cubic Mo3Si in #225
functional: MS2
calculated band gap: 0.00 eV
experimental value: Mo3Si (Pm-3n): band gap 0 eV (a metal, no gap)

gamma-InSe in R3m, -3% uniaxial strain along [0001]
functional: GW (G0W0@PBE)
remark: doubtful: a single step from semilocal orbitals may not be sound here
calculated band gap: 0.40 eV
experimental value: unstrained InSe (rhombohedral, R3m): band gap 1.32 eV (indirect)

HfO2 in Pca21, +1% uniaxial strain along [100]
functional: HSE06@PBE
remark: doubtful: the k-points may have missed a band edge, or a crossing of bands
calculated band gap: 6.25 eV
experimental value: HfO2 (phase not stated): band gap 6.0 eV (gate oxide)

RbCdF3 in Pm-3m
functional: HSE06@PBE
calculated band gap: 5.08 eV

rhombohedral LiBS2 in #160, under 6 GPa
functional: PBE0@PBE
calculated band gap: 2.46 eV

cementite (Fe3C) in Pnma, +1% uniaxial strain along [001]
functional: DFT (LDA)
calculated band gap: 0.00 eV
experimental value: unstrained Fe3C (Pnma): band gap 0 eV (a metal, no gap)

tetragonal InGa3Al2N6 in #115, -2.25% isotropic strain within the (110) plane
functional: HSE06@PBE
calculated band gap: 2.57 eV

rhombohedral Ag2I3 in #167
functional: rSCAN
calculated band gap: 0.00 eV

orthorhombic Sr2LaNbO6 in #25, +3% isotropic strain within the (001) plane
functional: PBE0@PBE
calculated band gap: 4.61 eV

rhombohedral Sc2InGaO6 in #146, (0001) in-plane biaxial strain of +1.5%, no out-of-plane cell relaxation
functional: DFT-HSE06
calculated band gap: 4.38 eV

Ti2Te3S, sheet, on the lattice of Mo2Te3S
functional: DFT (LDA)
calculated band gap: 0.00 eV

HfTi3O8 in Cm, +2.4% biaxial strain in the (010) plane
functional: GFN1-xTB (tight binding)
calculated band gap: 1.97 eV